{"formula": "MgZnSnSiO6", "sg": "No. 146", "xc": "HSE06@PBE", "calculated band gap [eV]": 4.7}
{"formula": "rock-salt lead telluride", "sg": "No. 225", "xc": "HSE06", "calculated band gap [eV]": 1.3, "observed": "band gap = 0.32 eV (rock salt, 300 K)"}
{"formula": "GaInO3", "sg": "No. 148", "xc": "HSE06@PBE", "calculated band gap [eV]": 3.4, "observed": "GaInO3 (β-Ga2O3 type, C2/m): band gap = 3.3 eV (approximate)"}
{"formula": "ordered Ge0.5Si0.5O2", "sg": "No. 4", "xc": "PW91", "calculated band gap [eV]": 4.0}
{"formula": "A-type lutetium oxide", "xc": "HSE06@PBE", "calculated band gap [eV]": 5.8, "observed": "Lu2O3 (cubic, Ia-3): band gap = 5.8 eV"}
{"formula": "ilmenite cadmium metastannate(11-20) surface", "case": "5.5 Å thick", "xc": "r²SCAN+D3(BJ)", "calculated band gap [eV]": 1.8, "observed": "bulk CdSnO3 (ilmenite, R-3): band gap = 3.07 eV"}
{"formula": "GaAlO3", "sg": "R-3", "case": "(10-11) surface, 8.1 Å film", "xc": "PBE", "calculated band gap [eV]": 2.6, "observed": "GaAlO3 (alloy, R-3c): band gap = 6.45 eV (film, XPS energy-loss onset)"}
{"formula": "Al3Ga3AsP5", "sg": "No. 8", "xc": "WC", "calculated band gap [eV]": 1.4}
{"formula": "W3GeSi5(0 1 0) surface", "sg": "No. 42", "case": "13.8 Å thick", "xc": "r²SCAN+rVV10", "calculated band gap [eV]": 0.0}
{"formula": "tetragonal lead titanate", "sg": "No. 99", "xc": "HSE06", "calculated band gap [eV]": 3.3}
{"formula": "Zn2STe", "sg": "P3m1", "case": "(11-20) surface, 8.1 Å film", "xc": "rSCAN", "calculated band gap [eV]": 2.5, "observed": "bulk ZnS0.5Te0.5 (alloy): band gap = 2.36 eV"}
{"formula": "WC-type niobium nitride(11-20) surface", "case": "7.3 Å thick", "xc": "PBEsol", "calculated band gap [eV]": 0.0, "observed": "bulk NbN (phase not stated): band gap = 0 eV (a metal, no gap)"}
{"formula": "ordered Ga0.2Al0.8P(1 0 0) surface", "sg": "No. 44", "case": "7.7 Å thick", "xc": "revPBE+D3(BJ)", "calculated band gap [eV]": 1.4}
{"formula": "NiAs-type zirconium monotelluride(11-20) surface", "case": "3.7 Å thick", "xc": "LDA", "calculated band gap [eV]": 0.0}
{"formula": "ordered Ga0.8Al0.2As(1 0 0) surface", "sg": "No. 44", "case": "6.0 Å thick", "xc": "HSE06@PBE", "calculated band gap [eV]": 0.8, "observed": "Ga0.8Al0.2As (alloy, F-43m): band gap = 1.7 eV (film, host layers of quantum well solar cell)"}
{"formula": "Hf2Sn2Se3S5", "sg": "No. 8", "case": "two-dimensional (2D) nanosheet, N = 2 layers", "xc": "PBE+D3(BJ)", "calculated band gap [eV]": 0.0}